Computed values

mBJ run on Mn2OSe (space group P-4m2, No. 115), +2% biaxial strain in the (001) plane finished: maximum site-projected spin moment = 4.135 μ_B
DFT-PBEsol run on gamma-Ni2SiO4, -1.2% biaxial strain in the (111) plane finished: maximum site-projected spin moment = 1.556 μ_B, elastic strain energy = 2.995 meV per atom, ⟨σ∥⟩ (tension positive) = -4.112 GPa [experiment: Ni2SiO4 (Pnma): ordered moment 2.08 μB (for Ni, the larger of two sites' moments, at 2 K, by neutron diffraction, on a powder)]
DFT-PBEsol run on HfMn2BaO6 (space group R3, No. 146) finished: maximum site-projected spin moment = 3.861 μ_B, hole effective mass mh* harmonically averaged over directions = 2.252 mₑ
mBJ run on NiCO3 (space group R-3c, No. 167), +1% biaxial strain in the (0001) plane, other dimensions held finished: maximum site-projected spin moment = 1.829 μ_B [experiment: NiCO3 (R-3c): ordered moment 1.9 μB (for Ni, at 4.5 K, by neutron diffraction, on a powder)]
DFT-PBEsol run on CrCl3, 2D form, +3% biaxial strain in its plane finished: maximum site-projected spin moment = 2.661 μ_B, elastic strain energy = 9.989 meV per atom, average in-plane stress σ2D (+ tensile, − compressive) = 1.340 N/m
DFT-HSE06 run on LaPrCl6 (space group P-6) finished: maximum site-projected spin moment = 1.905 μ_B
rVV10 run on VHf3S8 (space group P-3m1, No. 164), -2% biaxial strain in the (0001) plane finished: maximum site-projected spin moment = 1.024 μ_B, elastic strain energy = 8.472 meV per atom, ⟨σ∥⟩ (tension positive) = -3.311 GPa
DFT-PBE run on ordered Cd2MnSe1.5Te1.5 (space group Pm, No. 6) finished: maximum site-projected spin moment = 4.314 μ_B
DFT (LDA) run on Cr2O3 (space group R-3c), +3.6% shear strain between [11-20] and [1-100] finished: maximum site-projected spin moment = 2.175 μ_B, elastic strain energy = 2.173 meV per atom, σ_shear = 2.221 GPa [experiment: unstrained Cr2O3 (corundum, R-3c): ordered moment 2.76 μB (for Cr)]
DFT (LDA) run on Bi2MnP2I2 (space group R-3m, No. 166), -1% biaxial strain in the (0001) plane finished: maximum site-projected spin moment = 3.941 μ_B, elastic strain energy = 1.469 meV per atom, ⟨σ∥⟩ (tension positive) = -0.897 GPa
DFT-HSE06 run on AlRuLa2O6 (space group P4/mmm, No. 123), at 4 GPa (remark: doubtful) finished: maximum site-projected spin moment = 0.771 μ_B
DFT (LDA) run on La2Mn2O3Se2 (space group I4/mmm), -2% uniaxial strain along [100] finished: maximum site-projected spin moment = 4.466 μ_B [experiment: unstrained La2Mn2O3Se2 (tetragonal layered, I4/mmm): ordered moment 4.5 μB (for Mn, neutron powder diffraction)]
DFT-r2SCAN run on CaMnO3 (space group R-3) finished: maximum site-projected spin moment = 2.789 μ_B [experiment: CaMnO3 (perovskite, Pnma): ordered moment 2.7 μB (for Mn, 97% of Mn as Mn4+)]
DFT (LDA) run on MnS (space group I-4m2, No. 119) finished: maximum site-projected spin moment = 3.558 μ_B [experiment: MnS (α, Fm-3m): ordered moment 5 μB (for Mn, low temperature, neutron diffraction)]
DFT-r2SCAN run on NiMn3Ge2O8 (space group Imma, No. 74) finished: maximum site-projected spin moment = 4.530 μ_B
PBE+D2 run on VO2 (space group Pnma, No. 62) finished: maximum site-projected spin moment = 0.777 μ_B
DFT (LDA) run on CrGeTe3, 2D form, -1.2% biaxial strain in its plane finished: maximum site-projected spin moment = 3.226 μ_B
DFT-PBEsol run on CrCl2 (space group Pnn2) finished: maximum site-projected spin moment = 3.321 μ_B [experiment: CrCl2 (Pnnm): ordered moment 3.68 μB (for Cr, 4.2 K)]
DFT-PBE run on K6NaCrAs4 (space group Pmn21) finished: maximum site-projected spin moment = 1.470 μ_B
DFT (LDA) run on MnPS3, 2D form, on the lattice of MnPSe3 finished: maximum site-projected spin moment = 4.631 μ_B
DFT-r2SCAN run on Ca2FeO3Cl, sheet, +2% biaxial strain in its plane finished: maximum site-projected spin moment = 3.971 μ_B
DFT-PBEsol run on GaFeO3 (space group R32, No. 155) (remark: not the ground state) finished: maximum site-projected spin moment = 3.680 μ_B [experiment: GaFeO3 (Pc2_1n, Pna21): ordered moment 3.9 μB (for Fe, Fe1 site)]
PBE+U run on Al6Co2B4O17 (space group Cm, No. 8) finished: maximum site-projected spin moment = 2.700 μ_B
DFT-PBE run on VTiP4O14 (space group P1, No. 1), -2% biaxial strain in the (001) plane finished: maximum site-projected spin moment = 0.781 μ_B, elastic strain energy = 3.808 meV per atom, ⟨σ∥⟩ (tension positive) = -2.244 GPa
DFT-r2SCAN run on Cr2ZnO2Se2 (space group Cm, No. 8), spins ferromagnetic finished: maximum site-projected spin moment = 3.064 μ_B
DFT-PBEsol run on Ta2Mn2O7 (space group Fd-3m, No. 227), spins ferromagnetic finished: maximum site-projected spin moment = 4.676 μ_B
DFT-r2SCAN run on CrNiPO5 (space group C2/c, No. 15) finished: maximum site-projected spin moment = 2.820 μ_B
DFT-PBEsol run on Co4NbTi (space group F-43m, No. 216) (remark: doubtful) finished: maximum site-projected spin moment = 0.115 μ_B
PBE+U run on CuCo12Gd (space group Fm-3c, No. 226) finished: maximum site-projected spin moment = 7.010 μ_B
DFT-r2SCAN run on TiCl3, sheet finished: maximum site-projected spin moment = 0.770 μ_B
PBE+U run on Mn3Sc3Li4O12 (space group F222, No. 22) finished: maximum site-projected spin moment = 3.680 μ_B
DFT (LDA) run on Al6NiCoRu4 (space group Cmmm, No. 65) finished: maximum site-projected spin moment = 0.165 μ_B